Simulation summary

BeS2Zn [P3m1, #156], +2% uniaxial strain along [0001]
functional: rSCAN
calculated bandgap energy: 3.46 eV

delta-H2Ti [Fm-3m, #225], at 3 GPa
functional: DFT (PBEsol)
calculated bandgap energy: 0.00 eV
lab value: H2Ti (Fm-3m) at ambient pressure: band gap = 0 eV (metallic, no gap)